Calculated properties

1. triclinic MgH5AsO6 [P1]: r²SCAN+rVV10 density 3.42 g/cm³, cohesive energy 4.06 eV/atom
2. orthorhombic potassium chromium sulfide K3CrS4 [Fmm2]: r²SCAN+rVV10 density 2.30 g/cm³, energy above competing phases 87 meV/atom, cohesive energy 3.47 eV/atom, states at Fermi level 0.57 per eV per atom
3. tetragonal holmium indium hydride HoInH [P4/mmm]: r2SCAN meta-GGA (remark: 4f levels left out) calculated band gap 0.00 eV
4. orthorhombic LiSi2N3 [Cmc21]: r2SCAN meta-GGA density 3.00 g/cm³, cohesive energy 5.54 eV/atom
5. trigonal manganese rhenium bromide MnReBr6 [P-31m]: r²SCAN+U formation energy -0.74 eV/atom
6. tetragonal calcium osmium nitride Ca5Os2N6 [I4/mmm]: DFT (PBE) calculated band gap 0.00 eV
7. monoclinic bismuth antimonide Bi11Sb [Pm]: r²SCAN+D4 volume 35.6 Å³/atom
8. orthorhombic Ca-Pd-Pb compound Ca6PdPb [Immm]: r2SCAN meta-GGA formation energy -0.43 eV/atom
9. hexagonal W-Co compound W4Co3 [P6/mmm]: r2SCAN meta-GGA largest atomic moment 1.08 μB, magnetisation 0.00 T, size of the spin polarisation at Fermi level 0.0 %, lead of parallel spins over the best other order -11 meV per magnetic atom
10. CrMnRuIn [F-43m]: r2SCAN meta-GGA largest atomic moment 3.80 μB, magnetisation 0.04 T, size of the spin polarisation at Fermi level 64 %, lead of parallel spins over the best other order -433 meV per magnetic atom
11. Ce2W9O27 [Cmmm]: r2SCAN meta-GGA volume 13.5 Å³/atom
12. tetragonal indium gallium telluride InGaTe5 [I-4]: r²SCAN+rVV10 density 5.92 g/cm³, energy above competing phases 5 meV/atom, cohesive energy 2.89 eV/atom
13. tetragonal potassium copper manganese fluoride K2CuMnF6 [I4/mmm]: r²SCAN+U magnetic moment 0.40 μB/atom
14. orthorhombic manganese phosphide Mn2P [Pnma]: r2SCAN meta-GGA (remark: the magnetic order is undecided) largest atomic moment 3.14 μB, magnetisation 1.65 T, size of the spin polarisation at Fermi level 45 %, lead of parallel spins over the best other order 4 meV per magnetic atom [observed: Mn2P (hexagonal, P-62m): ordered moment 0.02 μB (for Mn, 4.2 K, Mn I site)]
15. tetragonal ordered Rb0.5Na0.5MnP [P4/nmm]: r²SCAN+rVV10 formation energy -0.68 eV/atom
16. orthorhombic PbSbO2Br [Cmcm]: HSE06 hybrid DFT calculated least direct gap 2.78 eV [observed: PbSbO2Br (alloy, I4/mmm): band gap 2.67 eV (UV/Vis diffuse reflectance)]
17. orthorhombic potassium titanium fluoride KTiF5 [Imma]: r²SCAN+U density 2.78 g/cm³, energy above competing phases 14 meV/atom
18. monoclinic U-Be-Al compound UBeAl [C2/m], without spin polarization: r2SCAN meta-GGA formation energy 0.01 eV/atom
19. tetragonal uranium iron silicide UFe2Si2 [I4/mmm], without spin polarization: r2SCAN meta-GGA formation energy -0.35 eV/atom
20. triclinic Cd2B2O5 [P-1]: r2SCAN meta-GGA density 5.14 g/cm³, energy above competing phases -3 meV/atom, cohesive energy 5.25 eV/atom
21. orthorhombic rubidium copper gold chloride Rb4CuAuCl8 [Cmmm]: r²SCAN+D3 magnetic moment 0.00 μB/atom
22. hexagonal potassium beryllium arsenide K3Be4As4 [P-6m2]: r2SCAN meta-GGA formation energy -0.38 eV/atom
23. trigonal hafnium oxide HfO2 [P-3m1]: DFT (PBE) formation energy -3.23 eV/atom [observed: HfO2 (monoclinic, P21/c): formation enthalpy -1144.7 kJ/mol (298 K)]
24. tetragonal cesium copper fluoride CsCu2F7 [I4/mmm]: r2SCAN meta-GGA largest atomic moment 1.10 μB, magnetisation 0.00 T, lead of parallel spins over the best other order -243 meV per magnetic atom